First-principles data

According to PET-OMat-S (machine-learned potential), In3ClBr2 (P-6m2, #187) has a G_Hill of 3.44 GPa, a VRH-averaged elastic modulus E of 9.65 GPa, a C11 of 18.13 GPa, a C12 of 15.15 GPa, a C13 of 15.06 GPa and a C33 of 26.70 GPa.
According to MEAM (force field), rocksalt titanium(III) nitride (Fm-3m, #225) (at 6 GPa) has a volume of 9.3 Å³/atom. In experiments on TiN (Fm-3m) at ambient pressure, the volume is 9.49 Å³/atom (diffraction).
According to GGA-PBEsol, Ga6InAlN8 (P-42m, #111) has a lattice parameter a of 4.544 Å, a c-axis lattice parameter of 9.071 Å, a density of 5.958 g cm⁻³, a mean nearest-neighbour distance of 1.944 Å, a shortest N–neighbor distance in the first coordination shell of 1.895 Å and a longest N bond length in the first coordination shell of 2.116 Å.
At the GGA-PBE level, wurtzite gallium monophosphide (+1.6% uniaxial strain along [11-20]) shows a conduction-band effective mass of 0.17 m_e. Measurements on unstrained GaP (zincblende, F-43m) find an electron mass of 0.35 m_e.
At the GGA-PBEsol level, TaHfC2 (C2/m, #12) (remark: doubtful) shows a mean density of states in a window of roughly ±0.4 eV centred on EF of 0.280 states/eV per atom.
At the PBE0@PBE level, gallium sesquioxide (R-3, #148) (-1.2% uniaxial strain along [0001]) shows a computed direct band gap of 5.329 eV. In experiments on unstrained Ga2O3 (β, C2/m), the smallest direct gap is 4.9 eV (ARPES).
According to MACE-MPA-0 (machine-learned potential), Sr2ZrSnO6 (I4/m, #87) (+0.8% uniaxial strain along [001]) has an elastic strain energy of 0.692 meV/atom and a longitudinal stress in uniaxial tension (+) or compression (−) of 1.950 GPa.
At the BLYP level, Ti2HfCN2 (C2/c) (remark: doubtful: it includes the strain energy of another functional's geometry) shows an enthalpy of formation of -1.43 eV per atom.
At the GGA-PBEsol level, quartz-type gallium(III) arsenate (-0.8% uniaxial strain along [11-20]) shows a mean transverse strain ε_trans of 0.203 %.
According to PBE+U, Li2ZrWO6 (P4/m) (remark: without LO-TO splitting) has a top zone-centre optical mode of 851 cm-1.
According to GGA-PBEsol, GaAlPSb (Pmm2, #25) (+2% biaxial strain in the (010) plane, other dimensions held) has a mean nearest-neighbour distance of 2.491 Å, a shortest Sb–neighbor distance in the first coordination shell of 2.621 Å and a longest Sb bond length in the first coordination shell of 2.650 Å.
According to GGA-PBE, ZrTaCl6 (Fm-3m, #225) has a volume of 29.5 Å³/atom.
According to PBE+U, La2MnIrO6 (P21/c) has a computed E_CBM − E_VBM over the mesh k-points only (may exceed the true Eg, taken as 0 if below 0.1 eV) of 0.00 eV.
At the GGA-PBEsol level, Ge3Si2 (R-3m) (+1.2% biaxial strain in the (0001) plane) shows a reciprocal of the direction-averaged inverse hole effective mass of 0.124 m_e, an elastic strain energy of 3.442 meV/atom and an average of the two in-plane principal stresses (tension taken as positive) of 2.180 GPa.
At the GGA-PBEsol level, gadolinium(III) nitride (Fm-3m, #225) shows a mean density of states in a window of roughly ±0.2 eV centred on EF of 0.058 states/eV per atom, a spin polarization P close to the Fermi level of 72.49 % and a max. atomic spin moment ms of 6.810 Bohr magnetons. Measurements on GdN (Fm-3m) find an ordered moment of 7 μB (film, 79.4 nm, for Gd, SQUID saturation magnetisation).
According to PBE+D3(BJ), Sr2InSbO6 (P4/mmm, #123) has an enthalpy of formation of -2.09 eV per atom.
According to HSE06@PBE, InGa5N6 (P3m1, #156) (-1.5% biaxial strain in the (0001) plane) has a computed direct band gap of 1.890 eV.
At the HSE06@PBE level, a two-dimensional structure of In4TeSeS2 (remark: doubtful) shows an IP of 6.32 eV.
According to PET-OMat-S (machine-learned potential), ordered Hf0.5Zr0.5N (P-6m2, #187) has a bulk modulus of 236 GPa.
According to rev-vdW-DF2, Sc2Ge2Te5 (P-3m1) (-0.5% biaxial strain in the (11-20) plane) (remark: doubtful) has a conduction-band effective mass of 0.46 m_e.
According to GGA-PBEsol, LaHf2TaO8 (I-4, #82) (remark: doubtful) has a conduction-band effective mass of 1.52 m_e.
At the GGA-PBE level, zinc pyroarsenate (C2/m, #12) (on the lattice of Cd2As2O7) shows a mean nearest-neighbour distance of 1.835 Å and an average of the 6 shortest interatomic distances from the Zn site of 2.291 Å.
At the TPSS level, MgCuO2 (R-3m) (remark: doubtful: it includes the strain energy of another functional's geometry) shows an enthalpy of formation of -1.55 eV per atom.
At the PBE+D3(BJ) level, ordered In0.5Al0.5Sb (P-4m2, #115) (-0.5% uniaxial strain along [100]) shows a reciprocal of the direction-averaged inverse hole effective mass of 0.083 m_e, an elastic strain energy of 0.098 meV/atom and a longitudinal stress in uniaxial tension (+) or compression (−) of -0.334 GPa.
According to GGA-PBEsol, BaSrHf2O6 (P4/mmm) (-2.4% uniaxial strain along [110]) has a conduction-band effective mass of 0.46 m_e.
At the LAK level, TiCrCSi (R3m, #160) (on the lattice of TiMoCSi) shows a mean density of states in a window of roughly ±0.2 eV centred on EF of 0.814 states/eV per atom and an average band velocity magnitude at EF of 2.591 10⁵ m/s.
According to PET-MAD-S 1.6 (machine-learned potential), a two-dimensional structure of HfZrTaSe6 (-0.75% biaxial strain in its plane) has an elastic strain energy of 1.285 meV/atom and a mean in-plane stress (σxx + σyy)/2 (negative in compression) of -0.706 N/m.
At the SevenNet-l3i5 (machine-learned potential) level, Heusler VFe2Al (+2% biaxial strain in the (110) plane) shows a volume of 11.8 Å³/atom.
According to PBE+D4, Cd2Sb2Te5 (P-3m1) (remark: doubtful: it includes the strain energy of another functional's geometry) has an enthalpy of formation of -0.21 eV per atom.
According to PBE+D3(BJ), NbReS3Se (P3m1, #156) has a volume of 18.4 Å³/atom.
At the GGA-PBEsol level, CdZnSe2 (P3m1) (+1% biaxial strain in the (0001) plane, other dimensions held) shows a min. optical phonon freq. at Γ (imag. as negative) of 41.23 cm-1.
At the GGA-PBE level, GeSiC2 (P-4m2) (-2.25% biaxial strain in the (001) plane) shows an out-of-plane strain ε⊥ for the (001) orientation of 1.473 %.